Computed values

* scheelite-type NaO₄I (I4₁/a, No. 88): r²SCAN mean atomic volume 14 A^3/atom [lab value: volume 14.18 Å³/atom (diffraction)]